Calculated properties

TiV3Al2C2 (#156), cadmium substitutional on aluminum (next to 6 Al and 6 V), 1 in 8 by r2SCAN -> unit cell dimension a 2.930 Å, cell length c 13.39 Å, mean distance between the dopant and its 12 nearest neighbours 2.867 Å, relative change in volume per atom 1.519 %
YSc2AlN4 (#10), hafnium substitutional on yttrium, 1 in 4 by PBE -> unit cell dimension a 5.524 Å, unit cell dimension b 3.190 Å, cell length c 5.554 Å, mean distance between the dopant and its 6 nearest neighbours 2.212 Å, relative change in volume per atom -2.008 %
Mn2NiZn (#123) by PBEsol -> unit cell dimension a 2.893 Å, cell length c 5.881 Å, density ρ 7.891 g/cc, average nearest-neighbor distance 2.499 Å, shortest interatomic distance 2.478 Å
galena (PbS) (Fm-3m), Se substituting for S, 1 in 16 by PBE -> unit cell dimension a 6.027 Å, mean distance between the dopant and its 6 nearest neighbours 3.059 Å, relative change in volume per atom 0.681 %
tolbachite (CuCl2) by PBE+D3(BJ) -> unit cell dimension a 6.836 Å, unit cell dimension b 3.316 Å, cell length c 6.538 Å, density ρ 3.455 g/cc, average nearest-neighbor distance 2.284 Å, conventional unit cell angle β 119.3 degrees; vs measured: a = 6.799, b = 3.294, c = 6.772 Å (monoclinic layered, 2.55 K, neutron powder diffraction, on the paper's own axes), density = 3.39 g/cm³ (293 to 298 K)
hexagonal GeSb4Te7 (P-3m1), Mn substituting for Sb (site 2 of 2), 1 in 12 by rev-vdW-DF2 -> unit cell dimension a 4.272 Å, cell length c 23.59 Å, mean distance between the dopant and its 6 nearest neighbours 2.874 Å, relative change in volume per atom -1.757 %
BaCaW2O8 (C2), N substituting for O (site 2 of 2), 1 in 16 by PBE -> unit cell dimension a 7.767 Å, unit cell dimension b 12.27 Å, cell length c 5.480 Å, ⟨d_NN⟩ at the dopant site 1.866 Å, relative change in volume per atom 0.937 %
marcasite FeS2 (#58), chlorine substitutional on sulfur, under +2% of biaxial strain in the (001) plane, 1 in 16 by PBE -> unit cell dimension a 4.525 Å, unit cell dimension b 5.519 Å, cell length c 3.377 Å, mean distance between the dopant and its 4 nearest neighbours 2.399 Å, relative change in volume per atom 0.576 %
GeSi3O8 (#65) by r2SCAN -> unit cell dimension a 5.968 Å, unit cell dimension b 6.015 Å, cell length c 5.453 Å
Al4BAs5 (#8), magnesium substitutional on aluminum (site 3 of 4), 1 in 12 by r2SCAN -> unit cell dimension a 6.756 Å, unit cell dimension b 3.904 Å, cell length c 16.32 Å, mean distance between the dopant and its 4 nearest neighbours 2.534 Å, relative change in volume per atom 0.833 %
Al3PAsSb (#156), selenium substitutional on phosphorus, 1 in 4 by LDA -> unit cell dimension a 4.089 Å, cell length c 9.894 Å, mean distance between the dopant and its 4 nearest neighbours 2.578 Å, relative change in volume per atom 1.030 %
InGaZnO4 (#8) by PBEsol -> unit cell dimension a 5.746 Å, unit cell dimension b 3.318 Å, cell length c 8.810 Å, density ρ 6.359 g/cc, average nearest-neighbor distance 1.985 Å, average nearest-neighbor distance around In (CN = 6) 2.193 Å; vs measured: InGaZnO4 (R-3m): density = 6.1 g/cm³ (single crystal, epitaxial film, X-ray reflectivity)